{"compound": "antifluorite K₂S(111) surface", "system": "8.5-Å-thick slab", "method": "r2SCAN meta-GGA", "electron affinity [eV]": 0.81}
{"compound": "TiN(101̄0) surface", "space_group": "P6₃/mmc, hexagonal", "system": "5.0-Å-thick slab", "method": "DFT (PBEsol)", "surface energy [J/m²]": 2.36}
{"compound": "NiAl", "space_group": "R-3m", "system": "(11-20) surface, 8.1 Å film", "method": "DFT (PBEsol)", "surface energy [J/m²]": 1.93}
{"compound": "SnCuAg", "system": "(001) thin film, thickness ~13 Å, Pd replacing the outermost Sn atoms", "method": "DFT (PBEsol)", "mean distance to the nearest neighbour [Å]": 2.662, "height between the outermost atoms [Å]": 10.43, "distance from a replaced site to the nearest atom of the rest of the film [Å]": 2.755}
{"compound": "Ni₃Co₃Mn₂", "space_group": "P4̄m2, tetragonal", "system": "Cu on the Ni site (next to 4 Co, 4 Mn and 4 Ni), 8.33% Cu-doped", "method": "DFT (PBE)", "density of states within about 0.4 eV of the Fermi level [states/eV per atom]": 1.333, "spin polarisation near the Fermi level [%]": 4.09, "largest spin moment on one atom [μB]": 3.005}
{"compound": "Sn2S3Te", "space_group": "R-3m", "system": "neutral Te vacancy, 24-atom cell, from the pure elements", "method": "PBE+D3(BJ)", "remark": "doubtful: it includes the strain energy of another functional's geometry", "formation energy [eV]": 0.93}
{"compound": "AlSc₃YN₅", "space_group": "Imm2, orthorhombic", "method": "DFT (PBE)", "remark": "doubtful: the gap is so narrow that the bands may be inverted", "hole mass (harmonic mean over directions) [m_e]": 0.374}
{"compound": "SnGaCu₆", "space_group": "P6̄m2, hexagonal", "system": "Zn on the Ga site, 1 in every 6 substituted", "method": "DFT (PBEsol)", "density of states within about 0.4 eV of the Fermi level [states/eV per atom]": 0.281}
{"compound": "MnCoPdNi", "space_group": "Pmm2", "method": "DFT (PBE)", "density of states within about 0.2 eV of the Fermi level [states/eV per atom]": 0.790, "mean Fermi velocity [10⁵ m/s]": 2.872, "spin polarisation near the Fermi level [%]": -41.30, "largest spin moment on one atom [μB]": 3.311}
{"compound": "ScAlN2", "space_group": "P3m1", "method": "DFT (PBEsol)", "volume [Å³ per atom]": 12.3}
{"compound": "PaIr3", "space_group": "P4/mmm", "system": "Ni substituting for Ir (site 2 of 2), under +2.4% of biaxial strain in the (001) plane, 1 in 24", "method": "r2SCAN meta-GGA", "density of states within about 0.4 eV of the Fermi level [states/eV per atom]": 0.541}
{"compound": "Cd2HgZnTe4", "space_group": "P3m1", "system": "neutral Hg-on-Cd antisite (site 2 of 2), 32-atom cell, from the pure elements", "method": "PET-MAD-S 1.6+D3(BJ) (machine-learned potential)", "formation energy [eV]": 0.72}
{"compound": "C54 TiGe2", "space_group": "Fddd", "system": "(100) surface, 3.7 Å film", "method": "rev-vdW-DF2", "work function [eV]": 4.23}
{"compound": "HfSSe", "space_group": "P2/m", "system": "sheet, 2 layers", "method": "DFT-LDA", "theoretical smallest direct gap [eV]": 0.617}
{"compound": "AlGa₄N₃P₂", "space_group": "R3m, rhombohedral", "method": "DFT (PBEsol)", "elastic constant C33 [GPa]": 281.1, "elastic constant C44 [GPa]": 58.29}
{"compound": "HfO₂(100) surface", "space_group": "P4₂/nmc, tetragonal", "system": "3.6-Å-thick slab", "method": "DFT (PBE)", "electron affinity [eV]": 2.25, "lab value": "HfO2 (phase not stated): electron affinity = 2.5 eV"}
{"compound": "MoFe2B4", "space_group": "Immm", "system": "(001) surface, 6.3 Å film", "method": "r2SCAN meta-GGA", "remark": "doubtful: it includes the strain energy of another functional's geometry", "surface energy [J/m²]": 2.06}
{"compound": "CrB-type CaSi(001) surface", "system": "9.7-Å-thick slab", "method": "DFT (PBEsol)", "mean distance to the nearest neighbour [Å]": 2.725, "distance between the film's outermost nuclei [Å]": 8.172, "shortest distance between two atoms [Å]": 2.363}
{"compound": "Ta₃CN₂", "space_group": "Amm2, orthorhombic", "method": "DFT (PBEsol)", "density of states within about 0.2 eV of the Fermi level [states/eV per atom]": 0.219}
{"compound": "NiAs-type NiTe(101̄0) surface", "space_group": "P6₃/mmc, hexagonal", "system": "13.8-Å-thick slab", "method": "DFT (PBEsol)", "work function [eV]": 4.69}
{"compound": "AuSrSi₃(100) surface", "space_group": "I4mm, tetragonal", "system": "4.4-Å-thick slab", "method": "r2SCAN meta-GGA", "mean distance to the nearest neighbour [Å]": 2.654, "distance between the film's outermost nuclei [Å]": 2.644, "shortest distance between two atoms [Å]": 2.464}
{"compound": "PdS₂", "space_group": "Pbca, orthorhombic", "system": "Au on the Pd site, 25% Au-doped", "method": "PBE+D3(BJ)", "lattice constant a [Å]": 5.609, "lattice constant b [Å]": 5.664, "lattice constant c [Å]": 6.988, "mean distance from the doped site to its 4 nearest neighbours [Å]": 2.454, "change in volume per atom [%]": 1.831}
{"compound": "LiNO₂", "space_group": "Imm2, orthorhombic", "method": "SevenNet-l3i5 (machine-learned potential)", "volume [Å³ per atom]": 10.8}
{"compound": "InBr", "space_group": "Cmcm, orthorhombic", "system": "two-dimensional crystal, 3 ML", "method": "PBE0@PBE", "theoretical band gap [eV]": 2.39, "lab value": "bulk InBr (Cmcm): band gap = 2.13 eV (single crystal, 2 K, wavelength-modulated absorption)"}